When V<sub>3</sub>NF<sub>3</sub> (P-4m2, no. 115) is calculated with r2SCAN+U, the crystallographic density D<sub>x</sub> is 4.61 g/cc.
We ran r2SCAN on YFeGe2 (Cmcm) (remark: the magnetic order is undecided) and found that its maximum on-site magnetic moment is 2.72 μB, its saturation magnetisation μ_0M_s is 0.42 T, its absolute DOS spin polarization at E<sub>F</sub> is 34 % and its energy advantage of parallel spin alignment over the best alternative arrangement is 1 meV per magnetic atom.
When CoMn2ReO6 (P1) is calculated with r2SCAN+U, the calculated band gap is 0.2 eV.
We ran r2SCAN+rVV10 on Ba<sub>2</sub>Ag<sub>2</sub>ZnO<sub>2</sub>Se<sub>2</sub> (Cmce, no. 64) and found that its net magnetic moment μ is 0.0 μB per atom.
When CsCu<sub>3</sub>O<sub>4</sub> (Cmmm, no. 65) is calculated with PBE, the cell volume per atom is 19 Å^3/atom.
When tetragonal LiYF<sub>4</sub> is calculated with PBE, the enthalpy of formation is -3.8 eV/atom.
We ran r2SCAN on Ba<sub>5</sub>Fe<sub>11</sub>O<sub>20</sub>(BO<sub>3</sub>) (P1, no. 1) and found that its calculated minimum direct band gap is 1.82 eV.
When Li<sub>2</sub>MnSiO<sub>4</sub> (Cmc2<sub>1</sub>, no. 36) is calculated with r2SCAN+U, the enthalpy of formation is -2.6 eV/atom.
We ran r2SCAN+rVV10 on SrThBr<sub>6</sub> (R-3, no. 148) and found that its crystallographic density D<sub>x</sub> is 4.57 g/cc, its signed distance to the hull of all other phases (positive above) is 56 meV per atom and its cohesive energy per atom is 4.25 eV/atom.
When FeScO<sub>2</sub>(OH)<sub>2</sub> (Fdd2, no. 43) is calculated with r2SCAN+U, the cell volume per atom is 9 Å^3/atom.
When Sc<sub>2</sub>MgAl (Fm-3m, no. 225) is calculated with r2SCAN, the elastic shear modulus is 47 GPa and the Young's modulus is 115 GPa.
We ran r2SCAN+U on Tl<sub>7</sub>Mn<sub>2</sub>F<sub>11</sub> (Pmm2, no. 25) and found that its maximum on-site magnetic moment is 4.25 μB, its saturation magnetisation μ_0M_s is 0.00 T and its energy advantage of parallel spin alignment over the best alternative arrangement is -22 meV per magnetic atom.
When LuCo<sub>5</sub> (P6/mmm, no. 191) is calculated with PBE, the cell volume per atom is 14 Å^3/atom.
We ran r2SCAN on YPt<sub>2</sub>Be<sub>2</sub> (I4/mmm, no. 139) and found that its net magnetic moment μ is 0.0 μB per atom.
We ran r2SCAN+D4 on I<sub>2</sub>O<sub>5</sub> (Fdd2, no. 43) and found that its net magnetic moment μ is 0.0 μB per atom.
When NbS3-I (P-1) is calculated with HSEsol, the calculated band gap is 1.1 eV. Experiment gives it a band gap of 1.0 eV (photoconduction edge).
We ran r2SCAN on ZrOsSi (P-62m, no. 189) and found that its crystallographic density D<sub>x</sub> is 10.75 g/cc, its cohesive energy per atom is 7.06 eV/atom and its density of states at the Fermi energy is 0.44 per eV per atom.
When Lu<sub>3</sub>RhPd<sub>2</sub>Ga<sub>3</sub> (P-62m, no. 189) is calculated with r2SCAN, the B<sub>0</sub> is 115 GPa.
When TbNiAl (P-62m, no. 189) is calculated with r2SCAN (remark: 4f levels left out), the calculated band gap is 0.0 eV.
We ran HSE06 on NaLiFe2Cl6 (Pmn21) (remark: from a coarse k-mesh) and found that its mean AM spin splitting at the HSE06 level is 0.001 eV.
We ran r2SCAN on Sc<sub>3</sub>TiCu<sub>2</sub>Si<sub>3</sub> (Amm2, no. 38) and found that its enthalpy of formation is -0.7 eV/atom.
We ran r2SCAN+U on mullite-type Bi<sub>2</sub>Fe<sub>4</sub>O<sub>9</sub> and found that its cell volume per atom is 14 Å^3/atom. Measurements on it find a volume of 13.43 Å³/atom (diffraction).
When CoTeI (Pmmn, no. 59) is calculated with PBEsol+DMFT at 600 K, paramagnetic, the DMFT mass renormalization is 1.5, the γ per formula unit (DMFT) is 3.9 mJ/(mol K²), the largest equal-time local moment ⟨m_z²⟩^(1/2) from dynamical mean-field theory (DMFT) is 1.36 μB, the largest PM-state long-lived site magnetic moment along one axis calculated with DMFT is 0.2 μB and the paramagnetic DMFT band gap is 0.0 eV.
When RbC<sub>4</sub>PO<sub>3</sub> (P1, no. 1) is calculated with r2SCAN+rVV10, the crystallographic density D<sub>x</sub> is 2.86 g/cc, the signed distance to the hull of all other phases (positive above) is 32 meV per atom, the cohesive energy per atom is 6.21 eV/atom and the density of states at the Fermi energy is 0.00 per eV per atom.